* tetragonal K3In2Br5 (I4/mmm, tetragonal), -2.4% biaxial strain in the (100) plane: evGW@r2SCAN calculated smallest direct gap 3.359 eV
* cubic KBaP (F-43m, cubic), -2.4% biaxial strain in the (110) plane: GW (G0W0 from r2SCAN) calculated smallest direct gap 2.205 eV
* trigonal lithium hexafluorostannate (Li2SnF6) (P321, trigonal): evGW0@r2SCAN calculated smallest direct gap 10.73 eV
* triclinic rubrene (C42H28): r2SCAN+rVV10 calculated smallest direct gap 1.347 eV; vs measured: optical gap 2.38 eV (20 K, transmission EELS)
* CsNa2VO4 (I-42m): DD-RSH-CAM calculated smallest direct gap 7.740 eV
* trigonal Sc6SeTe8 (P3m1, trigonal): CAM-B3LYP calculated smallest direct gap 4.386 eV
* tetragonal silicon disulfide, +3.6% shear strain between [110] and [001]: LMBJ calculated smallest direct gap 4.258 eV
* WSe3 (P4/mbm): HSE06@PBE calculated smallest direct gap 1.430 eV
* monoclinic CsAlTe2 (C2/c, monoclinic): RS-DDH calculated smallest direct gap 3.672 eV
* hexagonal ordered Si0.5Ge0.5 (P-6m2, hexagonal), -0.75% biaxial strain in the (10-10) plane: r²SCAN calculated smallest direct gap 0.914 eV
* C14H4Br10 (P-1), at 3 GPa: rVV10 calculated smallest direct gap 2.206 eV
* monoclinic ordered Sn0.5Ge0.5Si2N4 (Pm, monoclinic): optB88-vdW calculated smallest direct gap 3.142 eV